crystal	space group	case	functional	remark	calculated band gap [eV]	measured
MnMgF6	R-3	P = 10 GPa	evGW0@r²SCAN	-	7.48	-
Cu6Pt5Ni3Co2	P1	P1 atomic arrangement with 62% mixed pairs	r2SCAN	-	0.00	-
YKCs2Br6	Fm-3m	+3.6% (001) biaxial strain, out-of-plane dimension fixed	HSE06	-	5.28	-
Pd8Mn	I4/mmm	spins ferromagnetic	HSE06	-	0.00	-
caesium lead triiodide (CsPbI3)	Cmcm	-	PBEsol	-	2.25	-
FeTi2F9	P-3m1	-	TM	-	0.00	-
caesium diuranate (Cs2U2O7)	C2/m	+2.25% (001) biaxial strain, out-of-plane dimension fixed	LDA	-	1.58	-
SrAg2S2	P-3m1	-	r2SCAN	-	1.24	-
In4BP5	R3m	-	HSE06	doubtful	0.37	-
HfTi2PdNi3P4	Pm	+1% biaxial strain in the (001) plane	AM05	-	0.00	-
SnTiHfS6	R3	-	M11	-	6.44	-
C14H14Cl2N2O4Pt	C2/c	P = 6 GPa	LDA	-	2.00	-
NO2	P-1	at 4.5 GPa	TASK	-	2.95	-
Hf3Ge2	P4/mbm	shear strain of +6.75% between the [001] and [110] directions	r²SCAN+rVV10	-	0.00	unstrained Hf3Ge2 (P4/mbm): band gap = 0 eV (metallic, no gap)
Mg2Si	Pnma	+0.8% uniaxial strain along [001]	HSE06	-	0.00	unstrained Mg2Si (phase not stated): band gap = 0.78 eV (single crystal, from temperature dependence of resistivity, resistivity versus temperature)
In4CuCo2Ti4	P2/m	-	PBEsol+DMFT	-	0.00	-
VRh3As4	Pm	-	HSE06	-	0.00	-
Al5BNP3As2	Pm	+2% isotropic strain within the (100) plane	HSE06	-	0.76	-
Al8NbTi3	Cm	uniaxial strain ε = +2% along [010]	LAK	-	0.00	-
Rb2MnF4	I4/mmm	-	HSE06	-	3.98	-
TiAl2	I41/amd	+1.5% biaxial strain in the (001) plane, other dimensions held	PBEsol+DMFT	-	0.00	-
Al4In2P3As3	P3m1	-	HSE06	-	1.44	-
PtPdSi2	Pmc2_1	-	vdW-DF-C09	-	0.00	-
CO2	R-3c	at 1 GPa	HSE06+D3	-	8.47	-